Q: What does r²SCAN-L give for tungsten monophosphide (space group I4$_{1}$md, No. 109)?
A: The formation enthalpy is -0.32 eV per atom.

Q: What does r²SCAN+SOC give for Ru$_{2}$TaTi (space group Cmcm, No. 63) (remark: doubtful: it includes the strain energy of another functional's geometry)?
A: The formation enthalpy is -0.61 eV per atom.

Task: estimate the DFT (r2SCAN) result for LiLa2AgO2Se2 (space group P-4m2).
Answer: formation enthalpy -2.46 eV per atom

Task: estimate the rVV10 result for Zn$_{3}$Mg$_{2}$S$_{2}$Se$_{3}$ (space group R3m, No. 160) (remark: doubtful: it includes the strain energy of another functional's geometry).
Answer: formation enthalpy -1.00 eV per atom

Q: What does DFT-LDA give for Li$_{2}$KAs (space group R-3m, No. 166)?
A: The formation enthalpy is -0.67 eV per atom.

Task: estimate the DFT (r2SCAN) result for Sc$_{2}$SSe$_{2}$ (space group R-3m, No. 166) (remark: doubtful: it includes the strain energy of another functional's geometry).
Answer: formation enthalpy -1.98 eV per atom

Q: What does DFT (PBEsol) give for Ba2Y2AgAuSe2Te4 (space group Amm2)?
A: The formation enthalpy is -1.37 eV per atom.

Task: estimate the DFT (r2SCAN) result for Lu2Te3 (space group P21/m).
Answer: formation enthalpy -1.54 eV per atom

Task: estimate the DFT (r2SCAN) result for PdLaGe (space group I4$_{1}$md, No. 109).
Answer: formation enthalpy -1.02 eV per atom

Q: What does DFT-LDA give for NaK$_{3}$Cl$_{4}$ (space group Cmmm, No. 65) (remark: doubtful: it includes the strain energy of another functional's geometry)?
A: The formation enthalpy is -2.05 eV per atom.

Task: estimate the SCAN result for ZnAu$_{2}$SiSe$_{4}$ (space group I-4, No. 82) (remark: doubtful: it includes the strain energy of another functional's geometry).
Answer: formation enthalpy -0.27 eV per atom

Task: estimate the DFT (r2SCAN) result for Al$_{3}$MoSc$_{2}$ (space group R-3m, No. 166).
Answer: formation enthalpy -0.47 eV per atom

Task: estimate the DFT (r2SCAN) result for TaRu5Al4 (space group P4/mmm).
Answer: formation enthalpy -0.72 eV per atom

Q: What does optB88-vdW give for MoNiSi2 (space group Cm) (remark: doubtful: it includes the strain energy of another functional's geometry)?
A: The formation enthalpy is -0.18 eV per atom.

Q: What does DFT (r2SCAN) give for Ti2ZnGa (space group P4/mmm)?
A: The formation enthalpy is -0.40 eV per atom.

Task: estimate the hybrid DFT (HSE06) result for GeSc$_{2}$SeTe$_{3}$ (space group R3m, No. 160) (remark: doubtful: it includes the strain energy of another functional's geometry).
Answer: formation enthalpy -1.10 eV per atom

Task: estimate the DFT (PBEsol) result for LiNa$_{5}$Cl$_{3}$Br$_{3}$ (space group P1, No. 1).
Answer: formation enthalpy -1.68 eV per atom

Task: estimate the BEEF-vdW result for ZnHg$_{4}$S$_{4}$Te (space group Imm2, No. 44).
Answer: formation enthalpy -0.18 eV per atom

Task: estimate the DFT (r2SCAN) result for Cd$_{2}$SrO$_{3}$ (space group Cmmm, No. 65).
Answer: formation enthalpy -1.61 eV per atom

Q: What does DFT (PBEsol) give for TiHf$_{2}$GeO$_{8}$ (space group Cmm2, No. 35)?
A: The formation enthalpy is -2.92 eV per atom.

Q: What does hybrid DFT (HSE06) give for Hg$_{2}$Cd$_{3}$Se$_{3}$Te$_{2}$ (space group Cm, No. 8)?
A: The formation enthalpy is -0.54 eV per atom.

Task: estimate the DFT (r2SCAN) result for Y4SbAs3 (space group Pm-3m).
Answer: formation enthalpy -1.69 eV per atom

Q: What does rev-vdW-DF2 give for Al$_{2}$Si$_{2}$O$_{7}$ (space group C2/m, No. 12)?
A: The formation enthalpy is -3.03 eV per atom.
Experiment gives Al2Si2O7 (metakaolinite) a formation enthalpy of -792.7 kcal/mol (298 K).

Task: estimate the hybrid DFT (HSE06) result for ZnMgS$_{2}$ (space group Pmmn, No. 59) (remark: doubtful: it includes the strain energy of another functional's geometry).
Answer: formation enthalpy -1.09 eV per atom

Task: estimate the MS1 result for GaInPAs (space group Pmn2$_{1}$, No. 31).
Answer: formation enthalpy -0.30 eV per atom

Q: What does optB86b-vdW give for CuAl2-type Ta2Ni (space group I4/mcm)?
A: The formation enthalpy is -0.23 eV per atom.

Q: What does LAK give for Ba2SiO4 (space group I4/mmm)?
A: The formation enthalpy is -2.88 eV per atom.
In experiments on Ba2SiO4 (Pnma), the formation enthalpy is -2287.8 kJ/mol (298 K).

Q: What does DFT (r2SCAN) give for Ge$_{3}$Si (space group P3m1, No. 156)?
A: The formation enthalpy is 0.03 eV per atom.

Task: estimate the rVV10 result for Cu2WBr6 (space group R-3).
Answer: formation enthalpy -0.58 eV per atom

Q: What does GAM give for AgAuNi$_{2}$ (space group Fm-3m, No. 225)?
A: The formation enthalpy is 0.21 eV per atom.

Q: What does DFT (r2SCAN) give for copper germanium selenide (space group Cc, No. 9)?
A: The formation enthalpy is -0.29 eV per atom.
In the lab, it shows a formation enthalpy of -173.9 kJ/mol (powder, 298 K, EMF with a solid Cu+ electrolyte).

Q: What does BLYP give for CuHfGe (space group P4/nmm, No. 129) (remark: doubtful: it includes the strain energy of another functional's geometry)?
A: The formation enthalpy is -0.33 eV per atom.